tetragonal Br₂F₄Sn₂Sr in I4/mmm by r2SCAN+rVV10 -> formation energy per atom -2.51 eV per atom
orthorhombic AgLiNa₂Te₂ in Pmc2₁ by r2SCAN+rVV10 -> formation energy per atom -0.87 eV per atom
orthorhombic CdDy₃Hg₂Sn₂ in Cmcm by r2SCAN -> formation energy per atom -0.61 eV per atom
trigonal AuLi₅N₂ in P3̄m1 by PBEsol -> formation energy per atom -0.38 eV per atom
orthorhombic F₅K₂Lu in Cmcm by r2SCAN+rVV10 -> formation energy per atom -3.75 eV per atom
Li2ZrTeO6 in R3 by HSE06 -> formation energy per atom -2.17 eV per atom
trigonal CrLiO₄Rb in P31c by r2SCAN -> formation energy per atom -2.16 eV per atom
KBrF4 in I4/mcm by r2SCAN+rVV10 -> formation energy per atom -1.78 eV per atom; vs expt.: formation enthalpy -967.4 kJ/mol, or -1.671 eV/atom (quoted from Shagalov's 2010 dissertation)
Ag6CdSb in Pmm2 by r2SCAN -> formation energy per atom 0.01 eV per atom
tetragonal Nb₃Ru in P4/mmm by r2SCAN -> formation energy per atom -0.25 eV per atom
CuAlCl4 in Pna21 by r2SCAN+rVV10 -> formation energy per atom -1.44 eV per atom
Li2NiO3 in C2/m by r2SCAN -> formation energy per atom -1.67 eV per atom
cubic CaCd₃ in Pm3̄m by PBE -> formation energy per atom -0.25 eV per atom; vs expt.: CaCd3 (phase not stated): formation enthalpy -126 kJ/mol
BiCdO2I in Cmc21 by r2SCAN+rVV10 -> formation energy per atom -1.17 eV per atom
NaLiTe in F-43m by r2SCAN+rVV10 -> formation energy per atom -1.09 eV per atom
Li2Mg2S3 in R-3m by r2SCAN -> formation energy per atom -1.58 eV per atom
orthorhombic BaCaPt in Pnma by LDA -> formation energy per atom -0.70 eV per atom
triclinic BeIn₂MgTe₅ in P1 by r2SCAN -> formation energy per atom -0.57 eV per atom
hexagonal AgNaTe in P6₃mc by r2SCAN+rVV10 -> formation energy per atom -0.62 eV per atom
tetragonal F₇Lu₂Rb in I4̄m2 by r2SCAN -> formation energy per atom -4.06 eV per atom
trigonal AlNiSi₂ in P3m1 by r2SCAN -> formation energy per atom -0.37 eV per atom
tetragonal HfNi₂Si₂ in I4/mmm by r2SCAN -> formation energy per atom -0.77 eV per atom
NaYMgSb2 in P3m1 by r2SCAN+rVV10 -> formation energy per atom -0.82 eV per atom
tetragonal lithium borohydride (LiBH₄) in I4̄ by r2SCAN+rVV10 -> formation energy per atom -0.35 eV per atom; vs expt.: LiBH4 (Pnma): formation enthalpy -184.7 kJ/mol (298 K)
NaLiUO4 in Pnma by r2SCAN -> formation energy per atom -2.87 eV per atom
zircon (ZrSiO₄) by r2SCAN -> formation energy per atom -3.44 eV per atom; vs expt.: formation enthalpy -2024 kJ/mol (298 K, NIST-JANAF thermochemical tables)
orthorhombic Sc₅Si₆Zr₅ in Amm2 by r2SCAN -> formation energy per atom -0.84 eV per atom
monoclinic scandium tantalate (ScTaO₄) in C2/m by r2SCAN -> formation energy per atom -3.45 eV per atom
trigonal BH₄K₃ in P3m1 by r2SCAN+rVV10 -> formation energy per atom -0.31 eV per atom
TaNb2Pd2 in I4/mmm by r2SCAN -> formation energy per atom -0.27 eV per atom
orthorhombic CaCuLa₅Pt in Amm2 by r2SCAN -> formation energy per atom -0.35 eV per atom
claudetite II (arsenic trioxide) in P2₁/c by r2SCAN -> formation energy per atom -1.26 eV per atom; vs expt.: formation enthalpy -312.8 kcal/mol for As4O6 (monoclinic, 298 K)